Computed values

1. La-Co-Ga compound La2CoGa10 (I4/mmm, tetragonal): MACE-MPA-0 (machine-learned potential) bulk modulus B_0 69 GPa
2. palladium monoselenide (R-3m, rhombohedral): optB88-vdW ΔH_f -0.16 eV atom⁻¹
3. ZrW2AlC2 (zirconium tungsten aluminum carbide) (P6_3/mmc, hexagonal): PBEsol volume 12.9 Å^3/atom
4. Zr2NbSb (P4/mmm): PBEsol+DMFT computed electronic band gap 0.00 eV
5. Sr2CdZnO2Se2 (P3m1, trigonal): r²SCAN Debye temperature from elastic constants 275.1 K
6. C2H7N3S2 (P-1, triclinic), 2 GPa: PBEsol+D3 m_e* 1.45 m_0
7. Cd2HgZnS4 (cadmium mercury zinc sulfide) (R3m, rhombohedral): EV93 computed electronic band gap 1.20 eV
8. CuReO4 (I41cd): rev-vdW-DF2 m_e* 4.43 m_0
9. Sc4AsTeSe3 (P-1, triclinic), ordered P-1 structure with 44% unlike-atom pairs: HSE06 (remark: doubtful: it includes the strain energy of another functional's geometry) ΔH_f -1.67 eV atom⁻¹
10. Y-Pd-Al compound YPd2Al (P6_3/mmc, hexagonal): HSE06 volume 18.8 Å^3/atom
11. Ag-Zn compound Ag4Zn3 (I4/mmm, tetragonal): MACE-MPA-0 (machine-learned potential) (remark: doubtful: it relaxed to a cell whose proportions differ from the given one's by over 8%) G_VRH 19.91 GPa, Young's modulus (Voigt–Reuss–Hill average) 54.97 GPa, single-crystal elastic constant C11 110.4 GPa, single-crystal elastic constant C12 50.88 GPa, single-crystal elastic constant C13 73.51 GPa, single-crystal elastic constant C33 78.15 GPa
12. Pb2Hg4SSe5 (P3m1, trigonal): SOGGA11 volume 35.2 Å^3/atom
13. Pd3Ge (palladium germanide) (P6_3/mmc, hexagonal): r2SCAN+rVV10 volume 14.6 Å^3/atom
14. Co5Pd4 (I4/mmm): PET-OMat-S (machine-learned potential) bulk modulus B_0 154 GPa
15. Li2Ta2SeTe3 (P3m1, trigonal), 4 GPa: r2SCAN0 volume 19.9 Å^3/atom
16. YTaGe (yttrium tantalum germanide) (I4/mmm, tetragonal), in the YZrGe lattice: vdW-DF3-opt2 DOS near E_F (about ±0.2 eV) 1.044 states/eV per atom
17. Ni5GaP (nickel gallium phosphide) (P4/mmm, tetragonal), (100)-plane biaxial strain: -1%: LDA volume 10.7 Å^3/atom
18. ZrSnS4 (zirconium tin sulfide) (C2/m, monoclinic): r2SCAN+D3(BJ) crystal density 4.058 g cm⁻³, ⟨d_NN⟩ 2.555 Å, lattice parameter along the a axis 13.33 Å, lattice parameter b 3.654 Å, cell length c 6.410 Å, conventional unit-cell parameter β 117.5 deg
19. spinel titanium(IV) sulfide: PBEsol volume 18.5 Å^3/atom [observed: TiS2 (C2/m): volume = 39.12 Å³/atom (diffraction)]
20. Co21Ga2B6 (cobalt gallium boride) (Fm-3m, cubic), 8 GPa: MACE-MPA-0 (machine-learned potential) volume 9.6 Å^3/atom
21. cobalt arsenic sulfide (Pmn2_1, orthorhombic), P21 starting geometry: revTPSS computed electronic band gap 0.00 eV [observed: CoAsS (cobaltite, Pca21): band gap = 0.5 eV]
22. XeBr4 (I4/m, tetragonal), 4 GPa: HSE06+D3(BJ) volume 30.0 Å^3/atom
23. RbZn4As3 (rubidium zinc arsenide) (P4/mmm, tetragonal), (001)-plane biaxial strain: +1%: r²SCAN strain energy 1.163 meV/atom, average in-plane normal stress (+ tensile, − compressive) 0.986 GPa
24. Ir2RhSe8 (iridium rhodium selenide) (P-1, triclinic): rSCAN (remark: doubtful: it includes the strain energy of another functional's geometry) ΔH_f -0.39 eV atom⁻¹